PBE gives ZrI<sub>2</sub>Cl<sub>2</sub> (space group P2/m, no. 10) a calculated band gap E<sub>g</sub> of 0.37 eV.
r2SCAN+rVV10 predicts that BaBiO<sub>3</sub> (space group I4/m, no. 87) has a calculated band gap E<sub>g</sub> of 0.25 eV.
r2SCAN predicts that K<sub>3</sub>AgNiO<sub>3</sub> (space group I4mm, no. 107) has a calculated band gap E<sub>g</sub> of 0.93 eV.
HSE06 predicts that Ti2N2IBr (space group Pmmn) has a calculated band gap E<sub>g</sub> of 0.00 eV.
r2SCAN predicts that Cs<sub>2</sub>ZnMnF<sub>6</sub> (space group P4/mmm, no. 123) has a calculated band gap E<sub>g</sub> of 3.37 eV.
HSE06 gives InI<sub>3</sub> (space group R-3, no. 148) a calculated band gap E<sub>g</sub> of 2.48 eV. Experiment gives it a band gap of 2.01 eV (powder, diffuse reflectance).
r2SCAN gives TlIn(SeO<sub>4</sub>)<sub>2</sub> (space group P321, no. 150) a calculated band gap E<sub>g</sub> of 3.42 eV.
HSE06 predicts that Si<sub>4</sub>As<sub>2</sub>Te<sub>3</sub> (space group P-3, no. 147) has a calculated band gap E<sub>g</sub> of 1.91 eV.
HSE06 predicts that Rb2AgAuI6 (space group C2/m) has a calculated band gap E<sub>g</sub> of 1.30 eV.
HSE06 gives Ge<sub>2</sub>Si<sub>7</sub>Cl (space group R-3m, no. 166) a calculated band gap E<sub>g</sub> of 0.95 eV.
HSE06 predicts that β-BiI (space group C2/m, no. 12) has a calculated band gap E<sub>g</sub> of 1.26 eV. Measurements on it find a band gap of 0.12 eV (at 316 K, by angle-resolved photoemission, on a single crystal).
G0W0 with spin-orbit coupling gives RbLu<sub>2</sub>ScO<sub>5</sub> (space group P3m1, no. 156) a calculated band gap E<sub>g</sub> of 5.32 eV.
HSE06 predicts that PbBr<sub>3</sub> (space group Fm-3m, no. 225) has a calculated band gap E<sub>g</sub> of 0.19 eV.
HSE06 gives KLiSO4 (space group P31c) a calculated band gap E<sub>g</sub> of 7.27 eV.
HSE06 predicts that Rb<sub>2</sub>Sc<sub>2</sub>SnSe<sub>5</sub> (space group P2<sub>1</sub>/m, no. 11) has a calculated band gap E<sub>g</sub> of 1.66 eV.
HSE06 predicts that NaAg(NO2)2 (space group Fdd2) has a calculated band gap E<sub>g</sub> of 3.79 eV.